{"compound": "Pb3Ge2Sn", "space_group": "I-4m2", "method": "HSE06 hybrid DFT", "theoretical band gap [eV]": 0.0}
{"compound": "PdCoPt4", "space_group": "Pmmm", "method": "DFT (PBEsol)", "theoretical band gap [eV]": 0.0}
{"compound": "C₂₉H₂₃OP", "space_group": "Cc", "system": "at 2 GPa", "method": "HSE06+D3(BJ)", "remark": "doubtful: the cell isn't fully relaxed", "theoretical band gap [eV]": 4.5}
{"compound": "wolframite-type ScTaO₄", "space_group": "P2/c", "system": "+2.4% uniaxial strain along [010]", "method": "M06-HF", "theoretical band gap [eV]": 12.7}
{"compound": "AlAg", "space_group": "Pmma", "method": "r2SCAN meta-GGA", "theoretical band gap [eV]": 0.0}
{"compound": "InTe", "space_group": "Pm-3m", "system": "at 6 GPa", "method": "HSE06 hybrid DFT", "theoretical band gap [eV]": 0.0, "expt.": "InTe (tetragonal TlSe-type, I4/mcm) at ambient pressure: band gap 0.4 eV (77 K, scanning tunnelling spectroscopy)"}
{"compound": "Y₂CoIr₂Au", "space_group": "C2/m", "method": "PBEsol+DMFT", "theoretical band gap [eV]": 0.0}
{"compound": "VNi₂Zn₃", "space_group": "P4/mmm", "system": "on the lattice of NbNi2Zn3", "method": "AM05", "theoretical band gap [eV]": 0.0}
{"compound": "Ba₃Sc₄O₉", "space_group": "R-3", "method": "DD-r2SCANH", "theoretical band gap [eV]": 6.0}
{"compound": "MgTi2C", "space_group": "R3m", "method": "HSE06 hybrid DFT", "theoretical band gap [eV]": 0.0}
{"compound": "Cd₃S₂Te", "space_group": "Cc", "method": "optB88-vdW", "theoretical band gap [eV]": 0.6}
{"compound": "Hg₇Al", "space_group": "Fm-3m", "method": "HISS", "theoretical band gap [eV]": 0.0}